Cd3SeTe2 (010) (#44), 13.5 Å slab by r2SCAN meta-GGA => surface formation energy 0.26 J/m²
MnFeB2 (#31) by MACE-MPA-0 (machine-learned potential) => bulk modulus B_0 208 GPa
gallium bismuthide (100) (#129), 7.0 Å slab by MS2 (remark: doubtful: it includes the strain energy of another functional's geometry) => surface formation energy 0.57 J/m²
ordered MgS0.5Se0.5 (#160), neutral Mg vacancy (V_Mg) (next to 1 S and 3 Se), 32 atoms per supercell by r2SCAN meta-GGA => total spin moment m_s of the cell 2 Bohr magnetons, max. atomic spin moment m_s 0.384 Bohr magnetons
MoSSe (#164), sheet, 3-layer stack by PBE+D3(BJ) (remark: doubtful) => EA 3.85 eV
TaNbAl6 (C2/m), neutral Al vacancy (next to 8 Al, 3 Nb and 1 Ta), 24-atom cell by DFT (PBE) => mean outward NN displacement Δr around the defect -0.054 Å, maximum atomic displacement in the host lattice 0.132 Å
TiW4 (Fmmm) by EAM (force field) (remark: without LO-TO splitting) => maximum zone-center phonon frequency (no LO-TO splitting) 272 1/cm
GaAl2P3 (Imm2), (010) surface, 17.4 Å film by DFT (PBE) => calculated lowest direct band-gap energy E_dir 1.669 eV
PdTeSe (P3m1), (11-20) surface, 7.8 Å film by DFT (PBE) => surface formation energy 0.59 J/m²
YMnSi (P4/nmm), (100) surface, 9.7 Å film by DFT (PBEsol) => surface formation energy 1.84 J/m²
beta-GaS (P63/mmc), sheet, 3 layers by r²SCAN+rVV10 => calculated lowest direct band-gap energy E_dir 2.402 eV; vs expt.: bulk GaS (P63/mmc): smallest direct gap = 2.79 eV (powder, diffuse reflectance)
ordered AlP0.5Sb0.5 (#160) by DFT (PBEsol) => average volume per atom 24.6 Å^3/atom
Li2GeSe3 (#9) by DFT (PBE) => mean interatomic distance between selenium and its 4 nearest neighbouring atoms 2.525 Å
L10 CoNi (110), 8.6 Å slab by DFT (PBEsol) => E_vac − E_F 4.89 eV
calcite-type scandium borate, Be dopant on a B site (Be_B), 1 out of 6 by DFT (PBE) => lattice constant a 4.831 Å, unit-cell edge length c 15.44 Å, ⟨d_NN⟩ (dopant site, 3-fold coordination) 1.541 Å, ΔV/V (per-atom volumes) 0.995 %
HfSnS2Se2 (P3m1), In substituting for Sn, 1 in 4 by rev-vdW-DF2 => lattice constant a 3.713 Å, unit-cell edge length c 12.26 Å, ⟨d_NN⟩ (dopant site, 6-fold coordination) 2.735 Å, ΔV/V (per-atom volumes) -0.089 %
CrGeTe2 (#58) by DFT-LDA => average DOS within approximately ±0.2 eV of the Fermi level 0.270 states/eV per atom, spin polarization near E_F 93.46 %, max. atomic spin moment m_s 3.720 Bohr magnetons
PbSnSe2 (100) (#129), 4.3 Å slab by SevenNet-0 (machine-learned potential) => surface formation energy 0.13 J/m²
ThRhGa (P-62m), (10-10) surface, 6.1 Å film by DFT (PBEsol) => E_vac − E_F 2.92 eV
In2GaAsP2 (Cc), (010) surface, 6.2 Å film by HSEsol => calculated electronic band gap 1.09 eV
MgZnSi2N4 (#4) by DFT (PBEsol) => lattice constant a 5.253 Å, b lattice parameter 5.021 Å, unit-cell edge length c 6.348 Å
α-tin, neutral Cu interstitial (Cu_i), 32 atoms per supercell by r2SCAN meta-GGA => maximum atomic displacement in the host lattice 0.039 Å
MgZn2Se3 (#156), neutral Zn-on-Mg antisite (Zn_Mg), supercell size: 24 atoms, reference: pure elements by DFT (PBEsol) => formation energy 1.05 eV
Cr2VO4 (#227) by PW91 => average volume per atom 10.8 Å^3/atom
Sc4AlN5 (I4/mmm) by DFT-LDA (remark: doubtful: it includes the strain energy of another functional's geometry) => formation enthalpy -2.34 eV/atom
beta-lead fluoride (111), 13.8 Å slab by PW91 => calculated electronic band gap 4.29 eV; vs expt.: bulk PbF2 (CaF2 type, Fm-3m): band gap = 5.0 eV (approximate)
K2PdCl4 (P4/mmm), Na substituting for K, 1 in 8 by HSE06@PBE => calculated energy separation between the highest filled and lowest empty states 2.938 eV
nickel germanate (#141), Al dopant on a Ge site (Al_Ge), 1 out of 4 by PBEsol+U => total spin moment m_s of the cell 15 Bohr magnetons, max. atomic spin moment m_s 1.764 Bohr magnetons
TiTaSi4 (110) (#22), 8.3 Å slab by DFT (PBEsol) => E_vac − E_F 4.27 eV
yttrium monochloride (#166), sheet, 1 monolayer by DFT-LDA => formation enthalpy -1.64 eV/atom
AuCuSn2 (10-10) (#164), 11.2 Å slab by SevenNet-0 (machine-learned potential) => surface formation energy 0.39 J/m²
Ta2NbN3 (10-10) (#189), 4.5 Å slab by DFT (PBEsol) => average DOS within approximately ±0.2 eV of the Fermi level 0.969 states/eV per atom